Simulation summary

At the r²SCANh level, SbI2Cl (space group P-1, No. 2) shows a net spin moment of 0.00 μB/atom.

At the r2SCAN meta-GGA level, AlTi3N5 (space group I-4m2) shows a net spin moment of 0.00 μB/atom.

At the r²SCAN+rVV10 level, Zn3NiTe5 (zinc nickel telluride) (space group P2_1, No. 4) (remark: the magnetic order is undecided) shows a net spin moment of 0.00 μB/atom.

At the r2SCAN meta-GGA level, CrRuSi2 (space group P21) shows a net spin moment of 0.00 μB/atom.

According to r²SCAN+rVV10, Co2PtS3 (space group P-3m1) has a net spin moment of 0.02 μB/atom.

According to DFT (PBEsol), Ti3V2N5 (titanium vanadium nitride) (space group P6_3/mmc, No. 194) has a net spin moment of 0.00 μB/atom.

At the r2SCAN meta-GGA level, In2O (space group P21/m) shows a net spin moment of 0.00 μB/atom.

At the r2SCAN meta-GGA level, KNaTc2O6 (space group Fm-3m) shows a net spin moment of 0.00 μB/atom.

At the r²SCAN+rVV10 level, Pt2ZnIn (space group I4/mmm) shows a net spin moment of 0.00 μB/atom.

According to r²SCAN+rVV10, Ga2TiS5 (gallium titanium sulfide) (space group P2_1/m, No. 11) has a net spin moment of 0.00 μB/atom.

At the r²SCANh level, Ba8Se5S2 (space group I4/mmm) shows a net spin moment of 0.00 μB/atom.

At the r2SCAN meta-GGA level, LaMgTiN3 (lanthanum magnesium titanium nitride) (space group I4mm, No. 107) shows a net spin moment of 0.00 μB/atom.

According to r²SCAN+rVV10, PdIn2SiSe6 (space group P-1) has a net spin moment of 0.00 μB/atom.

As measured, ErNi4B (P6/mmm) has a saturation moment per atom of 1.283 μB (polycrystal, magnetization). At the r2SCAN meta-GGA level, ErNi4B (erbium nickel boride) (space group P6/mmm, No. 191) (remark: 4f moments left out) shows a net spin moment of 0.00 μB/atom.

According to r2SCAN meta-GGA, MgSe (magnesium selenide) (space group P4_2/mmc, No. 131) has a net spin moment of 0.00 μB/atom.

At the r2SCAN meta-GGA level, BaCaS2 (space group C2/m) shows a net spin moment of 0.00 μB/atom.

According to r2SCAN meta-GGA, SrIn2GeO6 (space group Cmc2_1, No. 36) has a net spin moment of 0.00 μB/atom.

According to r2SCAN meta-GGA, MgMoN2 (magnesium molybdenum nitride) (space group P-6m2, No. 187) has a net spin moment of 0.00 μB/atom.

According to r²SCAN+rVV10, Pb5Se4Cl2 (space group C2/m) has a net spin moment of 0.00 μB/atom.

According to r²SCAN+rVV10, Al5BiP4 (aluminum bismuth phosphide) (space group Pna2_1, No. 33) has a net spin moment of 0.00 μB/atom.

At the r2SCAN meta-GGA level, HfWC2 (hafnium tungsten carbide) (space group P6_3/mmc, No. 194) shows a net spin moment of 0.00 μB/atom.

According to HSEsol, K2ZnSb2Te5 (space group Pnma, No. 62) has a net spin moment of 0.00 μB/atom.

At the r²SCAN+U level, WO2 (tungsten oxide) (space group P4_2/mnm, No. 136) shows a net spin moment of 0.67 μB/atom.

According to r²SCAN+rVV10, Cs2Hg2TeS2 (space group Amm2, No. 38) has a net spin moment of 0.00 μB/atom.